LaNiGa₅ (P4/mmm, #123) by LDA -> formation energy per atom -0.47 eV/atom
HfMoC (Fmmm, #69) by rev-vdW-DF2 -> D(E) averaged from about 0.2 eV below to about 0.2 eV above EF 0.523 states/eV per atom
P₂SSe₂ (R3̄m, #166) by r2SCAN+D3(BJ) -> average volume per atom 19.7 Å^3/atom
CaZnF5 (C2/c) by PBEsol -> minimum optical phonon frequency ω_min at the Γ point (imaginary modes negative) 34.49 1/cm
CaMg2Sb2 (P-3m1) by LDA -> average volume per atom 26.8 Å^3/atom [lab value: volume 28.51 Å³/atom (diffraction)]
MgZnO₂ (Pmn2₁, #31) by HSE06 -> calculated band gap 3.50 eV [lab value: MgZnO2 (alloy, P63mc): band gap 4.5 eV (film)]
BaAg₂ZnSn (Imm2, #44) by PBEsol -> D(E) averaged from about 0.2 eV below to about 0.2 eV above EF 0.366 states/eV per atom, shear modulus (VRH average) 19.63 GPa, Young's modulus (Voigt–Reuss–Hill average) 52.86 GPa, Drude plasma energy ħω_p averaged over directions 4.209 eV, bulk resistivity × MFP, directional mean 19.88 10⁻¹⁶ Ω m², Hill-averaged Poisson ratio 0.347
VPt5 (Cmmm), on the lattice of TiPt5 by LDA -> net magnetic moment μ 0.07 μB per atom